Calculated properties

Q: What does GFN1-xTB (tight binding) give for In5NP3As (No. 44)?
A: The K0 is 64 GPa.

Q: What does HSE06@PBE give for Sn3CO8 (No. 156)?
A: The theoretical minimum direct band gap is 1.747 eV.

Task: estimate the GGA-PBE result for Ga3AlP2Sb2 (No. 42).
Answer: E_form -0.24 eV per atom

Task: estimate the GFN1-xTB (tight binding) result for open-framework silicon (Si24).
Answer: min. optical phonon freq. at Γ (imag. as negative) 46.56 cm^-1

Task: estimate the GGA-PBE result for antifluorite copper(I) telluride.
Answer: volume per atom 19.6 Å3/atom

Task: estimate the r2SCAN meta-GGA result for PbCdSe2 (No. 160) (remark: doubtful: it includes the strain energy of another functional's geometry).
Answer: E_form -0.59 eV per atom

Task: estimate the DFT-LDA result for ScVSe2Te2 (P-6m2) (remark: doubtful: it includes the strain energy of another functional's geometry).
Answer: E_form -0.72 eV per atom

Task: estimate the GGA-PBE result for pyrochlore La2Ti2O7 (Fd-3m) (+1% biaxial strain in the (001) plane).
Answer: theoretical minimum direct band gap 2.715 eV
When unstrained La2Ti2O7 (monoclinic perovskite, P21) is measured, the band gap is 3.8 eV.

Task: estimate the PBE+D3 result for Al2NP (No. 160) (-1% [1-100] uniaxial strain).
Answer: volume per atom 15.1 Å3/atom

Q: What does PET-MAD-S 1.6 (machine-learned potential) give for silica (No. 46) (+0.8% isotropic strain within the (001) plane)?
A: The total energy per atom referenced to zero strain is 1.019 meV/atom and the mean in-plane normal stress in the tension-positive convention is 1.090 GPa.

Task: estimate the GGA-PBEsol result for Nd2FeScO6 (No. 123) (lattice fixed to that of La2FeScO6).
Answer: net spin moment 0.94 μB/atom

Q: What does GGA-PBE give for defect chalcopyrite zinc gallium selenide (+2% isotropic strain within the (001) plane) (remark: without LO-TO splitting)?
A: The highest phonon wavenumber at q = 0 (without LO–TO splitting) is 235 cm^-1.
When unstrained ZnGa2Se4 (I-4) is measured, the highest zone-centre phonon is 259 cm⁻¹ (room-temperature Raman).

Task: estimate the GGA-PBE result for NbTaV2O8 (Pm) (+1.5% biaxial strain in the (001) plane).
Answer: unit cell dimension a 4.797 Å, b 3.081 Å, c-axis lattice parameter 9.308 Å, ρ_calc 6.081 g/cm3, average nearest-neighbor distance ⟨dNN⟩ 1.933 Å and d_min(Ta–first shell) 1.892 Å

Q: What does GGA-PBE give for TiNbRu4Al2 (R-3m)?
A: The min. optical phonon freq. at Γ (imag. as negative) is 140.2 cm^-1.

Q: What does MEAM (force field) give for cobalt aluminide (No. 166) (+1% isotropic strain within the (0001) plane) (remark: doubtful: it relaxed to a cell whose proportions differ from the given one's by over 8%)?
A: The volume per atom is 13.3 Å3/atom.

Q: What does MACE-MPA-0 (machine-learned potential) give for Pb2ZrGeN4 (No. 8) (15 GPa)?
A: The volume per atom is 14.4 Å3/atom.

Q: What does HSE06@PBE give for ordered MoSe1.75S0.25 (No. 8)?
A: The theoretical E_gap is 1.14 eV.

Q: What does rev-vdW-DF2 give for GeBi2Sb2Te7 (No. 164) (-2.4% isotropic strain within the (0001) plane)?
A: The theoretical E_gap is 0.18 eV.

Q: What does GGA-PBE give for InGa5Al2P8 (No. 8)?
A: The volume per atom is 21.7 Å3/atom.

Task: estimate the PET-OMat-S (machine-learned potential) result for ordered In0.5Ga0.5N (No. 115).
Answer: min. optical phonon freq. at Γ (imag. as negative) 147.1 cm^-1

Q: What does PET-OMat-S (machine-learned potential) give for Zr4Co4Sb3P (No. 215)?
A: The VRH shear modulus G is 81.88 GPa, the isotropic Young's modulus in the Voigt–Reuss–Hill (VRH) scheme is 202.2 GPa, the elastic stiffness coefficient c11 is 265.3 GPa, the elastic stiffness coefficient c12 is 57.91 GPa, the elastic stiffness coefficient c44 is 69.86 GPa and the Hill-averaged Poisson ratio is 0.235.

Q: What does GLLB-SC give for MgSnO2 (No. 99)?
A: The theoretical minimum direct band gap is 3.994 eV.

Task: estimate the GLLB-SC result for Mg3SeTe2 (No. 156).
Answer: orientationally averaged effective hole mass (harmonic average) 0.549 mₑ

Task: estimate the DFT-LDA result for AlCu2InO4 (C2/m).
Answer: electron effective mass 0.51 mₑ

Q: What does GGA-PBEsol give for Ti3VSi8 (No. 21)?
A: The average DOS within approximately ±0.4 eV of the Fermi level is 0.321 states/eV per atom.

Q: What does vdW-DF2 give for PbGe7 (No. 156)?
A: The volume per atom is 29.5 Å3/atom.

Task: estimate the rev-vdW-DF2 result for AlBN2 (Pmmn).
Answer: electron effective mass 0.59 mₑ

Task: estimate the GGA-PBEsol result for manganese gallium nitride (No. 123) (lattice fixed to that of Mn3NiN) (remark: doubtful: the cells may be in different spin or electronic states, so their differences needn't come from the stated change).
Answer: average DOS within approximately ±0.4 eV of the Fermi level 0.914 states/eV per atom and maximum spin magnetic moment on a single atom 1.518 μ_B
Experiment gives unstrained Mn3GaN (cubic, Pm-3m) an ordered moment of 2.34 μB (for Mn, 4.2 K).

Q: What does PBEsol+D3(BJ) give for ordered Sn0.25Si0.75O2 (No. 115) (remark: doubtful: it includes the strain energy of another functional's geometry)?
A: The E_form is -2.32 eV per atom.

Q: What does GGA-PBEsol give for sodium (No. 229)?
A: The average DOS within approximately ±0.2 eV of the Fermi level is 0.453 states/eV per atom, the average electron speed at the Fermi level is 10.89 10⁵ m/s, the VRH shear modulus G is 2.85 GPa, the isotropic Young's modulus in the Voigt–Reuss–Hill (VRH) scheme is 7.62 GPa, the elastic stiffness coefficient c11 is 8.80 GPa and the elastic stiffness coefficient c12 is 7.38 GPa.
Measurements on it find a shear modulus of 2.1 GPa (Voigt-Reuss-Hill average of measured elastic constants), a Young's modulus of 6.79 GPa (bcc), a C11 of 7 GPa (single crystal, 300 K) and a C12 of 6.3 GPa (single crystal, 298 K).

Q: What does PBE+D2 give for ordered FeS0.5Se0.5 (No. 99) (remark: doubtful)?
A: The E_form is -0.34 eV per atom.

Task: estimate the SevenNet-l3i5 (machine-learned potential) result for cerium vanadate (No. 141) (-1.6% isotropic strain within the (100) plane).
Answer: total energy per atom referenced to zero strain 5.979 meV/atom and mean in-plane normal stress in the tension-positive convention -4.188 GPa